Simulation summary

formula, space group, system, lab value, method, remark, result
TiAu2, I4/mmm, -, -, r2SCAN+rVV10, -, cohesive energy E_coh 4.67 eV/atom
Na2In2SiS6, Cc, -, -, PBEsol, -, cell length a 11.898 Å; cell length b 7.917 Å; c-axis lattice parameter 12.224 Å; β 108.19 degrees
hexagonal perovskite Ba5Ta4O15, -, on the r2SCAN structure, -, HISS, -, theoretical minimum direct band gap 5.22 eV
livingstonite (HgSb4S8), -, on the r2SCAN+rVV10 structure, -, HLE17, -, theoretical minimum direct band gap 1.80 eV
pyrite-type NiS2, Pa-3, -, "ordered moment = 1.17 μB (for Ni, 4.2 K, neutron powder diffraction)", revTPSS, -, Ni spin moment 0.96 μ_B
CuAu-I-type MnPt, -, -, "ordered moment = 4.3 μB (tetragonal, for Mn, 290 K)", HSEsol, -, Mn spin moment 4.25 μ_B
gahnite (ZnAl2O4), -, -, refractive index = 1.805 (at 589 nm), PBE0, "of the electrons alone, at long wavelengths", optical refractive index 1.77; Δn 0.000
LaTi2Al20, Fd-3m, -, -, r2SCAN, -, speed of sound for longitudinal waves 7.49 km s⁻¹; transverse elastic wave velocity 4.57 km s⁻¹; T_D 582 K
AlB2-type CrB2, P6/mmm, -, bulk modulus = 228 GPa, HSEsol, -, bulk modulus B_0 259 GPa
β-AgI, P6_3mc, -, "C33 = 35.4 GPa (wurtzite, 298 K), C44 = 3.73 GPa (β, single crystal, 298 K, constant electric field), C66 = 3.99 GPa (wurtzite, 298 K)", HSEsol, -, second-order elastic constant C33 44.8 GPa; second-order elastic constant C44 5.2 GPa; second-order elastic constant C66 6.1 GPa
spinel CdCr2Se4, Fd-3m, -, "bulk modulus = 81 GPa (powder, 300 K, synchrotron XRD in helium)", r2SCAN0, -, bulk modulus B_0 77 GPa
scheelite-type PbWO4, I4_1/a, -, -, r2SCAN, -, cohesive energy E_coh 5.75 eV/atom
Co3Al2Si3O12, Ia-3d, -, -, optB88-vdW, in its own antiferromagnetic order, magnetic moment per atom 0.00 μB/atom
Cs2HgCl4, Pnma, -, "a = 9.82, b = 7.607, c = 13.422 Å (orthorhombic, 300 K, powder XRD, on the paper's own axes)", vdW-DF2, -, cell length a 10.170 Å; cell length b 7.688 Å; c-axis lattice parameter 13.640 Å
rock-salt RbI, -, -, zone-centre TO phonon = 75 cm⁻¹ (infrared reflectivity oscillator fit), "PET-OMAD, harmonic, on a structure that the potential relaxed and DFT didn't", -, zone-center transverse-optic mode frequency ω_TO 68.6 cm^-1
CaFe4Sb12, Im-3, -, a = 9.171 Å (skutterudite), r2SCAN, -, cell length a 9.204 Å